Computed values

Within r2SCAN+rVV10+SOC, Cu2ZnSnS4 (I-4) (-2.4% biaxial strain in the (001) plane) is found to have a theoretical minimum direct band gap of 0.488 eV.

GaB3N2P2 (Imm2) was studied in HSE06+D3(BJ), where its theoretical minimum direct band gap equals 1.917 eV.

Within HSEsol+SOC, SnCu<sub>2</sub>MgSe<sub>3</sub>Te (Cm, no. 8) is found to have a theoretical minimum direct band gap of 0.846 eV and a directional harmonic mean hole mass ⟨1/m<sub>h</sub>*⟩⁻¹ of 0.228 m0.

Al<sub>2</sub>CaC<sub>2</sub> (P-3m1, no. 164) was studied in hybrid DFT (HSE06), where its theoretical minimum direct band gap equals 2.781 eV.

Within MS0, PbSrTl<sub>2</sub>Br<sub>6</sub> (R3, no. 146) is found to have a theoretical minimum direct band gap of 3.821 eV.

Ga<sub>3</sub>InAu<sub>4</sub>Hf<sub>4</sub> (P-43m, no. 215) (under 3 GPa) was studied in r2SCAN+D3(BJ), where its theoretical minimum direct band gap equals 0.678 eV.

Within DFT-PBEsol, diarsenic pentaselenide (Fdd2, no. 43) is found to have a theoretical minimum direct band gap of 1.803 eV.

Within GW (G0W0@r2SCAN), GaIn<sub>3</sub>Ca<sub>2</sub>Te<sub>8</sub> (Pm, no. 6) (+1.2% (010) biaxial strain) is found to have a theoretical minimum direct band gap of 1.967 eV.

When Ga0.2In0.8N (alloy, P63mc) is measured, the band gap is 0.98 eV (film, 10 K, photoluminescence). Within hybrid DFT (HSE06), GaIn<sub>4</sub>N<sub>5</sub> (R-3m, no. 166) is found to have a theoretical minimum direct band gap of 1.416 eV, a VRH shear modulus G of 100.2 GPa, a modulus of elasticity (Hill average) of 257.6 GPa, an elastic stiffness coefficient c<sub>11</sub> of 343.9 GPa, an elastic stiffness coefficient c<sub>12</sub> of 153.6 GPa and an elastic stiffness coefficient c<sub>13</sub> of 99.84 GPa.

Within r2SCAN+D4, NaH3N3C3O3Cl (R3m) (-2.25% biaxial strain in the (0001) plane, other dimensions held) is found to have a theoretical minimum direct band gap of 5.568 eV.

B<sub>3</sub>AlSb<sub>4</sub> (Pm, no. 6) was studied in optB88-vdW (remark: doubtful: the gap is so narrow that the bands may be crossed or inverted), where its theoretical minimum direct band gap equals 0.110 eV.

Experimentally, unstrained AlP (F-43m) has a smallest direct gap of 3.62 eV. zinc-blende AlP (F-43m) (-1.6% biaxial strain in the (111) plane) was studied in DFT-PBEsol, where its theoretical minimum direct band gap equals 3.177 eV.

Within MGGAC, MgHgPb2As3P (P1) (on the lattice of MgHgSn2As3P) is found to have a theoretical minimum direct band gap of 0.331 eV.

CdMg<sub>2</sub>O<sub>3</sub> (C2/c, no. 15) (at the lattice parameters of Mg<sub>2</sub>ZnO<sub>3</sub>) was studied in hybrid DFT (HSE06), where its theoretical minimum direct band gap equals 3.970 eV.

Within hybrid DFT (HSE06), ZrGeO4 (Cmmm) (+3% biaxial strain in the (001) plane) is found to have a theoretical minimum direct band gap of 2.974 eV.

Within hybrid DFT (HSE06), ScYCS (P-3m1, no. 164) (remark: doubtful) is found to have a theoretical minimum direct band gap of 1.061 eV.

Ga<sub>2</sub>TeS (P-3m1, no. 164) ([1-100], [0001] shear strain component = +2.25%) was studied in GW (G0W0@PBEsol), where its theoretical minimum direct band gap equals 1.513 eV.

Within DD-r2SCANH, TlGeSbCl6 (P312) is found to have a theoretical minimum direct band gap of 4.192 eV.

Hg<sub>5</sub>MgSe<sub>4</sub>Te<sub>2</sub> (P31m, no. 157) was studied in hybrid DFT (HSE06), where its theoretical minimum direct band gap equals 0.330 eV.

Pb<sub>5</sub>Se<sub>3</sub>Te<sub>2</sub> (Immm, no. 71) was studied in r2SCAN+rVV10, where its theoretical minimum direct band gap equals 0.660 eV.

Within hybrid DFT (HSE06), Cd<sub>2</sub>MgS<sub>3</sub> (P3m1, no. 156) is found to have a theoretical minimum direct band gap of 2.530 eV.

Within hybrid DFT (HSE06), Rb<sub>3</sub>CsH<sub>4</sub>Se<sub>4</sub> (P1, no. 1) is found to have a theoretical minimum direct band gap of 3.624 eV.

Within DFT (r2SCAN), PbSrBa<sub>2</sub>Se<sub>4</sub> (P2/m, no. 10) (+2.25% (001) biaxial strain) is found to have a theoretical minimum direct band gap of 2.585 eV.

Within GW (G0W0@LDA), Zr<sub>3</sub>GeO<sub>8</sub> (P-43m, no. 215) is found to have a theoretical minimum direct band gap of 5.782 eV.

Ag2AuTlTiO4 (P-42m) was studied in hybrid DFT (HSE06), where its theoretical minimum direct band gap equals 2.167 eV.

Within hybrid DFT (HSE06), rhombohedral Rb₂KAu₃Bi₂ (R3̄m, #166) (external pressure of 2 GPa) is found to have a theoretical minimum direct band gap of 1.601 eV.

TlRb<sub>3</sub>Cl<sub>4</sub> (I4/mmm, no. 139) (+3% (100) biaxial strain) was studied in DD-RSH-CAM, where its theoretical minimum direct band gap equals 6.663 eV.

Within hybrid DFT (HSE06), Ge<sub>2</sub>HfN<sub>4</sub> (R3m, no. 160) is found to have a theoretical minimum direct band gap of 2.262 eV.

Within GW (G0W0@r2SCAN), Na3In2GaO6 (P-31m) is found to have a theoretical minimum direct band gap of 4.188 eV.

Within B1WC, CdHg3Zn4Se8 (P3m1) (on the lattice of CdHg3Zn4S8) is found to have a theoretical minimum direct band gap of 0.876 eV.

CsPbBr3 (I4/mcm) (+1.6% biaxial strain in the (110) plane) was studied in hybrid DFT (HSE06), where its theoretical minimum direct band gap equals 2.539 eV.

In experiments on CaAl2S4 (Fddd), the band gap is 4.83 eV (single crystal, 13 K, optical absorption). Within DD-RSH-CAM, calcium thioaluminate (Cccm, no. 66) is found to have a theoretical minimum direct band gap of 5.693 eV.